Simulation summary

1. YRh2B2C [I4/mmm, no. 139], (100) surface, 3.7 Å film: HSE06 hybrid DFT work function Φ 4.08 eV
2. MnTe2S6 [C2/m, no. 12], 2D slab, 1 layer: r²SCAN+rVV10 mean distance to the closest neighbouring atom 2.426 Å, geometric thickness (center to center of the outermost atoms) 3.019 Å, unit cell dimension a 3.615 Å, b 19.70 Å
3. Cr5Te6Se2 [C2/m, no. 12], point defect Co_Cr (next to 1 Cr, 1 Se and 5 Te), 1 in 10: DFT (PBEsol) density of electronic states g(E) within roughly 0.4 eV on either side of the Fermi level 0.463 states/eV per atom, spin polarization around the Fermi energy 53.31 %, total magnetization of the cell 25.45 Bohr magnetons, maximum local spin moment 2.909 Bohr magnetons
4. SnPbTi2O6 [I4mm]: MACE-MPA-0 (machine-learned potential) G_VRH 38.29 GPa, Hill Young's modulus E_H 96.85 GPa, highest zone-center phonon frequency of the computed cell 816.5 1/cm, ΔH_mix relative to PbTiO3 (P4mm) and SnTiO3 (P4mm) -8.466 meV per atom, Voigt-Reuss-Hill Poisson ratio ν_VRH 0.265, isotropic aggregate V_P 4.495 km/s
5. Y-Sc-Ag compound Y2ScAg [P4/mmm, no. 123], point defect Ta_Sc, 1 in 8: MS-PBEl (remark: doubtful: it includes the strain energy of another functional's geometry) substitutional energy 0.91 eV
6. Pd7CuAs2 [I4/mmm], Pb substituting for As, 1 in 6: r2SCAN meta-GGA unit cell dimension a 3.979 Å, lattice parameter c 20.29 Å, ⟨d⟩ from the doped site to its 8 NNs 2.707 Å, volume change per atom 2.388 %
7. Mg3Cd3S2Se4 [P3m1, no. 156], point defect Al_Cd (next to 3 S and 1 Se), 1 in 12: r²SCAN+rVV10 (remark: doubtful) substitutional energy 0.49 eV
8. sodium technetium oxide Na4TcO5 [I4, no. 79], point defect Mn_Na, 1 in 12: HSE06 hybrid DFT (remark: doubtful: the cells may be in different spin or electronic states, so their differences needn't come from the stated change) density of electronic states g(E) within roughly 0.4 eV on either side of the Fermi level 0.015 states/eV per atom
9. barium strontium chromium oxide BaSrCrO4 [P21/m, no. 11], (010) surface, 14.4 Å film: HISS magnetic moment per atom 0.29 μB per atom
10. Sc-Pd-Ag compound ScPd5Ag2 [I4/mmm, no. 139], (100) surface, 9.9 Å film: HSE06 hybrid DFT computed band gap 0.00 eV
11. lithium niobium oxide LiNbO3 [Pm, no. 6]: HSE06 hybrid DFT computed largest spacing between adjacent energy levels near the Fermi level 3.361 eV, computed gap between the highest occupied and lowest unoccupied levels 3.361 eV; vs experimental value: LiNbO3 (trigonal, R3c): band gap = 4.0 eV
12. niobium vanadium carbide Nb4VC5, film with its surfaces parallel to the (110) planes, about 9 Å thick ({321} on the underlying cubic axes), with Cr for the outermost Nb: TM computed band gap 0.00 eV
13. calcium palladium germanide Ca3PdGe3 [Cmcm, no. 63], neutral point defect C_i, 28-atom cell, from the pure elements: MS-B86bl (remark: doubtful: it includes the strain energy of another functional's geometry) formation energy E_f 2.19 eV
14. Cs2AgBiCl6 double perovskite [Fm-3m], K substituting for Ag, 1 in 4: r2SCAN meta-GGA unit cell dimension a 10.90 Å, ⟨d⟩ from the doped site to its 6 NNs 2.911 Å, volume change per atom 2.555 %
15. ZnSnPAs [I212121, no. 24]: PET-OMAD-S (machine-learned potential) bulk modulus B 64 GPa
16. SbP5 [Cm, no. 8], point defect Ge_P (site 2 of 5), 1 in 30: DFT-LDA (remark: doubtful: it includes the strain energy of another functional's geometry) substitutional energy -0.22 eV
17. GaAl3PAs3 [P3m1, no. 156], neutral point defect As_Ga, 32-atom cell: r2SCAN meta-GGA computed largest spacing between adjacent energy levels near the Fermi level 0.382 eV, computed gap between the highest occupied and lowest unoccupied levels 0.382 eV
18. Mo3RuCo2Si3 [P3m1], (11-20) surface, 7.9 Å film: DFT (PBEsol) surface energy 2.38 J m-2
19. NaAuI4O12 [P1], Mo substituting for I (site 2 of 4), 1 in 8: HISS computed largest spacing between adjacent energy levels near the Fermi level 2.575 eV, computed gap between the highest occupied and lowest unoccupied levels 2.575 eV, total magnetization of the cell 1 Bohr magnetons, maximum local spin moment 0.603 Bohr magnetons; vs experimental value: undoped NaAuI4O12 (P1): band gap = 2.6 eV
20. titanium molybdenum aluminum carbide Ti2Mo2AlC3 [P3m1, no. 156], point defect N_C (site 6 of 6), 5.56% N: r2SCAN meta-GGA density of electronic states g(E) within roughly 0.4 eV on either side of the Fermi level 0.419 states/eV per atom
21. V-Cr-Ni compound V5Cr4Ni [P4/mmm, no. 123], (110) surface, 6.1 Å film: DFT (PBEsol) density of electronic states g(E) within roughly 0.2 eV on either side of the Fermi level 1.331 states/eV per atom
22. Zr4Rh4Sb3As [P-43m, no. 215]: r2SCAN meta-GGA hole effective mass m_h* harmonically averaged over directions 0.381 m_e, G_VRH 67.72 GPa, Hill Young's modulus E_H 176.7 GPa, ΔH_mix relative to ZrRhSb (F-43m) and ZrRhAs (F-43m) 16.51 meV per atom, Voigt-Reuss-Hill Poisson ratio ν_VRH 0.304, isotropic aggregate V_P 5.390 km/s
23. In2SSe2 [C2/m], sheet, 1 layer: HISS VBM depth below vacuum 7.07 eV
24. iron silicide Fe5Si [P-3m1, no. 164], (11-20) surface, 5.9 Å film: HSE06 hybrid DFT density of electronic states g(E) within roughly 0.2 eV on either side of the Fermi level 0.321 states/eV per atom, spin polarization around the Fermi energy -8.83 %, maximum local spin moment 3.028 Bohr magnetons
25. francium sodium hydride FrNaH2 [P4/nmm, no. 129]: HSE06 hybrid DFT enthalpy of formation -0.16 eV per atom
26. rhombohedral ScF3 [R-3c, no. 167], neutral point defect F_i, 32-atom cell: HSE06 hybrid DFT computed largest spacing between adjacent energy levels near the Fermi level 4.855 eV, computed gap between the highest occupied and lowest unoccupied levels 3.503 eV, total magnetization of the cell 1 Bohr magnetons, maximum local spin moment 0.472 Bohr magnetons
27. indium gallium selenide In3Ga3Se8 [R-3m, no. 166], point defect S_Se (next to 2 Ga and 2 In), 1 in 16: r2SCAN meta-GGA substitutional energy -0.12 eV
28. ScIrCoSn [F-43m], (110) surface, 6.7 Å film: HSE06 hybrid DFT density of electronic states g(E) within roughly 0.2 eV on either side of the Fermi level 0.296 states/eV per atom, spin polarization around the Fermi energy 40.38 %, maximum local spin moment 1.768 Bohr magnetons
29. Sc4IrCoNi2 [R-3m]: DFT (PBEsol) C33 220.5 GPa, C44 46.41 GPa, Voigt-Reuss-Hill Poisson ratio ν_VRH 0.333, isotropic aggregate V_P 5.256 km/s, S-wave velocity of the polycrystalline material 2.631 km/s, elastic Debye temperature θ_D 353.6 K
30. potassium bromide KBr3 [R-3m, no. 166], neutral point defect V_Br (2-fold site), 32-atom cell: r2SCAN meta-GGA mean outward displacement of first-shell atoms from the defect site -0.031 Å, displacement d_max of the most displaced host atom 0.104 Å
31. hafnium platinum palladium telluride HfPtPd2Te8 [P3m1, no. 156], neutral point defect V_Te (site 1 of 8), 36-atom cell, from the pure elements: r²SCAN-L (remark: doubtful: it includes the strain energy of another functional's geometry) formation energy E_f 0.91 eV
32. Cr-Pd-Au compound CrPd2Au6 [C2/m, no. 12], (100) surface, 11.5 Å film: DFT (PBEsol) (remark: not the ground state) magnetic moment per atom 0.45 μB per atom